Calculated properties

Hf₅Zr₂N₇ in C2/m by PBE => lattice constant a 14.04 Å, lattice parameter b 3.212 Å, lattice parameter c 7.902 Å, mass density 11.79 g/cm^3, average nearest-neighbor distance 2.256 Å, lattice parameter β (conventional cell) 112.0 degrees
HfTa₄NbC₆ in P3m1, +2.4% strain applied along the [112̄0] axis by PBEsol => lattice constant a 3.166 Å, lattice parameter c 15.39 Å, mass density 13.08 g/cm^3, average nearest-neighbor distance 2.220 Å, smallest first-neighbour distance of hafnium 2.263 Å, distance from hafnium to the furthest atom in its first coordination sphere 2.298 Å
HgNi₃OF₆ in Cmc2₁ by PBE+U => lattice constant a 7.314 Å, lattice parameter b 12.70 Å, lattice parameter c 5.685 Å
Mg₂Ag₃In₃ in P6̄m2, +1.2% (0001) biaxial strain by PBE => lattice constant a 6.431 Å, lattice parameter c 4.716 Å, mass density 7.045 g/cm^3, average nearest-neighbor distance 2.985 Å, smallest first-neighbour distance of magnesium 2.951 Å, distance from magnesium to the furthest atom in its first coordination sphere 3.216 Å
SnGe₃O₈ in Pmmm by PBE => lattice constant a 2.997 Å, lattice parameter b 6.458 Å, lattice parameter c 6.508 Å, mass density 6.124 g/cm^3, average nearest-neighbor distance 1.928 Å
GeSc2SeTe3 in Imm2, -0.75% biaxial strain in the (100) plane by PBEsol => lattice constant a 5.717 Å, lattice parameter b 5.689 Å, lattice parameter c 11.38 Å, mass density 5.601 g/cm^3, average nearest-neighbor distance 2.782 Å, smallest first-neighbour distance of scandium 2.669 Å
WMoSe₂Te₂ in P6̄m2, -1.2% (0001) biaxial strain by PBE+D3(BJ) => lattice constant a 3.335 Å, lattice parameter c 13.32 Å, mass density 8.970 g/cm^3, average nearest-neighbor distance 2.616 Å, smallest first-neighbour distance of selenium 2.545 Å, distance from selenium to the furthest atom in its first coordination sphere 2.545 Å
WMoO4 in Cmmm, at 8 GPa by PBEsol => lattice constant a 6.906 Å, lattice parameter c 2.659 Å, mass density 8.975 g/cm^3, average nearest-neighbor distance 1.942 Å, mean Mo-site bond distance (CN = 6) 2.000 Å
Co₃Pd in P6̄m2 by PBEsol => lattice constant a 2.570 Å, lattice parameter c 8.175 Å, mass density 10.06 g/cm^3, average nearest-neighbor distance 2.464 Å
Ag2O3 in Fdd2, -1.5% uniaxial strain along [001] by PBEsol => lattice constant a 10.48 Å, lattice parameter b 12.89 Å, lattice parameter c 3.628 Å, mass density 7.151 g/cm^3, average nearest-neighbor distance 1.978 Å, smallest first-neighbour distance of silver 1.956 Å; vs measured: Ag2O3 (Fdd2): a = 10.49, b = 12.869, c = 3.664 Å (diffraction, on the paper's own axes); unstrained Ag2O3 (Fdd2): density = 7.084 g/cm³
MgZrO₃ in Cm, -2.4% (001) biaxial strain by r2SCAN => lattice constant a 14.71 Å, lattice parameter b 3.133 Å, lattice parameter c 7.841 Å, mass density 4.628 g/cm^3, average nearest-neighbor distance 2.010 Å, smallest first-neighbour distance of zirconium 1.980 Å
Ga3AlAs4 in Pmm2 by PBEsol => lattice constant a 4.010 Å, lattice parameter b 8.024 Å, lattice parameter c 5.656 Å, mass density 4.889 g/cm^3, average nearest-neighbor distance 2.452 Å, smallest first-neighbour distance of gallium 2.450 Å
Sn₃SiSe₈ in P3̄m1, -1.5% (0001) biaxial strain by PBE+D3(BJ) => lattice constant a 3.686 Å, lattice parameter c 24.38 Å, mass density 5.882 g/cm^3, average nearest-neighbor distance 2.650 Å, smallest first-neighbour distance of selenium 2.540 Å, distance from selenium to the furthest atom in its first coordination sphere 2.687 Å
HfTiO₄ in I4̄m2 by LDA => lattice constant a 3.854 Å, lattice parameter c 9.965 Å, mass density 6.515 g/cm^3, average nearest-neighbor distance 1.963 Å, smallest first-neighbour distance of titanium 1.952 Å, distance from titanium to the furthest atom in its first coordination sphere 1.961 Å; vs measured: HfTiO4 (Pbcn): density = 7.21 g/cm³
Pb₂GaSbO₆ in P4/mmm, +2.25% strain applied along the [110] axis by PBEsol => lattice constant a 3.991 Å, lattice parameter c 7.954 Å, mass density 9.205 g/cm^3, average nearest-neighbor distance 2.116 Å, smallest first-neighbour distance of gallium 1.995 Å, distance from gallium to the furthest atom in its first coordination sphere 2.016 Å
PbHfS3 in Pnma, -1.5% uniaxial strain along [010] by PBE => lattice constant a 9.364 Å, lattice parameter b 3.731 Å, lattice parameter c 14.22 Å, mass density 6.443 g/cm^3, average nearest-neighbor distance 2.580 Å, smallest first-neighbour distance of sulfur 2.518 Å; vs measured: PbHfS3 (Pnma): a = 8.988, b = 3.739, c = 13.924 Å (diffraction, on the paper's own axes); unstrained PbHfS3 (orthorhombic, Pnma): density = 6.84 g/cm³ (X-ray density)
Ti2NbN3 in P-3m1 by PBEsol => lattice constant a 3.008 Å, lattice parameter c 7.434 Å, mass density 6.576 g/cm^3, average nearest-neighbor distance 2.116 Å, smallest first-neighbour distance of nitrogen 2.098 Å, distance from nitrogen to the furthest atom in its first coordination sphere 2.185 Å
Mg₄MnO₅ in R3̄m, -1.6% strain applied along the [0001] axis by PBE => lattice constant a 3.044 Å, lattice parameter c 36.72 Å, mass density 3.926 g/cm^3, average nearest-neighbor distance 2.131 Å, smallest first-neighbour distance of magnesium 2.114 Å, distance from magnesium to the furthest atom in its first coordination sphere 2.131 Å
ScPb₂SbO₆ in Imm2, -0.8% (100) biaxial strain by PBE => lattice constant a 5.806 Å, lattice parameter b 8.121 Å, lattice parameter c 5.842 Å, mass density 8.163 g/cm^3, average nearest-neighbor distance 2.096 Å, smallest first-neighbour distance of antimony 1.982 Å
As₂S₃, 2D form, uniaxially strained in-plane by +2%, normal to a shortest lattice vector by PBEsol => lattice constant a 4.049 Å, lattice parameter b 11.62 Å, average nearest-neighbor distance 2.272 Å, vertical height h between the lowest and highest atoms 2.707 Å, smallest first-neighbour distance of sulfur 2.260 Å, distance from sulfur to the furthest atom in its first coordination sphere 2.322 Å
SbAgSn₂Al₂ in P6̄m2 by PBE => lattice constant a 4.981 Å, lattice parameter c 6.438 Å, mass density 6.254 g/cm^3, average nearest-neighbor distance 2.920 Å
Zn₄Te₃S in Cm by PBEsol => lattice constant a 15.45 Å, lattice parameter b 4.167 Å, lattice parameter c 7.194 Å, mass density 5.476 g/cm^3, average nearest-neighbor distance 2.479 Å, lattice parameter β (conventional cell) 117.7 degrees
PbCaHf₂O₆ in I4̄2m by r2SCAN => lattice constant a 5.673 Å, lattice parameter c 8.259 Å, mass density 8.749 g/cm^3, average nearest-neighbor distance 2.165 Å
Cs4Fe3CoF12 in R-3m by PBE+U => lattice constant a 6.300 Å, lattice parameter c 30.08 Å
K2TaNbO6 in Pm, -1.5% biaxial strain in the (001) plane by PBEsol => lattice constant a 3.946 Å, lattice parameter b 3.920 Å, lattice parameter c 8.129 Å, mass density 5.917 g/cm^3, average nearest-neighbor distance 2.096 Å, smallest first-neighbour distance of potassium 2.760 Å
ZrPtS2Se2, sheet by r2SCAN => lattice constant a 3.675 Å, lattice parameter b 6.105 Å, average nearest-neighbor distance 2.470 Å, vertical height h between the lowest and highest atoms 3.188 Å, smallest first-neighbour distance of sulfur 2.419 Å, distance from sulfur to the furthest atom in its first coordination sphere 2.584 Å
Cd₇Si in P4/mmm, +0.5% strain applied along the [001] axis by PBEsol (remark: doubtful: the k-mesh, or the interpolation on it, may be too coarse) => lattice constant a 4.318 Å, lattice parameter c 8.803 Å, average nearest-neighbor distance 3.053 Å, smallest first-neighbour distance of silicon 3.053 Å, distance from silicon to the furthest atom in its first coordination sphere 3.057 Å
rutile VO₂ in P4₂/mnm by PBEsol => lattice constant a 4.540 Å, lattice parameter c 2.807 Å, mass density 4.762 g/cm^3, average nearest-neighbor distance 1.907 Å, smallest first-neighbour distance of vanadium 1.907 Å, distance from vanadium to the furthest atom in its first coordination sphere 1.919 Å; vs measured: a = 4.54 Å (rutile, X-ray diffraction), density = 4.65 g/cm³ (tetragonal, theoretical density)
KLaTe₂ in R3̄m by PBE => lattice constant a 4.722 Å, lattice parameter c 24.67 Å, mass density 4.531 g/cm^3, average nearest-neighbor distance 3.337 Å, smallest first-neighbour distance of potassium 3.591 Å, distance from potassium to the furthest atom in its first coordination sphere 3.591 Å; vs measured: a = 4.66, c = 24.41 Å
RhIr3O8 in P2/m by PBE => lattice constant a 4.533 Å, lattice parameter b 3.163 Å, lattice parameter c 9.057 Å, mass density 10.33 g/cm^3, average nearest-neighbor distance 1.969 Å, lattice parameter β (conventional cell) 90.28 degrees
Sn₂Si₂S₄TeSe₃, 2D form by PBE => lattice constant a 7.092 Å, lattice parameter b 12.86 Å, average nearest-neighbor distance 2.462 Å, vertical height h between the lowest and highest atoms 3.268 Å
PbSiCSn in Cm, at p = 0.5 GPa by PBEsol => lattice constant a 26.76 Å, lattice parameter b 3.215 Å, lattice parameter c 5.736 Å, mass density 7.523 g/cm^3, average nearest-neighbor distance 2.260 Å